According to LDA, Ta3NbO10 (space group Pm) (+1.6% biaxial strain parallel to (001), zero out-of-plane strain) has a mean nearest-neighbour distance of 1.891 Å, a shortest Nb nearest-neighbour distance of 1.795 Å and a maximum distance from Nb to its first-shell neighbors of 2.191 Å.
According to r²SCAN, Pb3ZrTi2O9 (space group Cmmm) has a length of lattice vector a of 5.678 Å, a unit-cell edge length b of 17.01 Å, a c of 4.032 Å, a ρ of 8.123 g/cm^3, a mean nearest-neighbour distance of 2.090 Å and a shortest O nearest-neighbour distance of 1.900 Å.
According to GGA-PBEsol, MgGeN2 (space group R3m) ((0001) in-plane biaxial strain of -0.8%) has a lowest q = 0 optical phonon frequency ν_opt (minus sign if imaginary) of 147.4 cm^-1.
At the r²SCAN level, HgZnSTe (space group P-4m2) (remark: doubtful: the gap is so narrow that the bands may be inverted) shows a direction-averaged hole mass m_h (harmonic mean) of 0.117 mₑ.
According to r2SCAN+rVV10, NaScTi2O6 (space group P4/mmm) has a direction-averaged hole mass m_h (harmonic mean) of 1.167 mₑ.
According to MACE-MPA-0 (machine-learned potential), InGa2As2Sb (space group P3m1) (+2% biaxial strain parallel to (10-10), zero out-of-plane strain) has a strain energy E_s of 7.986 meV per atom and a ⟨σ_∥⟩ (tension positive) of 2.198 GPa.
At the LDA level, ScGaN2 (space group C2/m) shows a heat of formation of -1.35 eV/atom.
According to GGA-PBEsol, Mg4SnSiO8 (space group I-4) has a V/N of 12.5 Å3/atom.
According to GGA-PBEsol, LaAlO3 (space group Imma) (strained +1.12% in shear between [100] and [010]) has a strain energy E_s of 0.332 meV per atom and a τ_shear of 1.149 GPa.
Measurements on ZnS (P63mc) find a band gap of 3.85 eV (4H). At the HSE06@PBE level, 4H-ZnS shows a calculated direct band gap of 3.437 eV.
When unstrained TiSe2 (P-3m1) is measured, the volume is 21.80 Å³/atom (diffraction). According to r2SCAN+rVV10, 1T-TiSe2 (space group P-3m1) ((0001) in-plane biaxial strain of -3.6%) has a V/N of 21.0 Å3/atom.
At the LDA level, Li2CuAs (space group Fm-3m) shows a heat of formation of -0.35 eV/atom.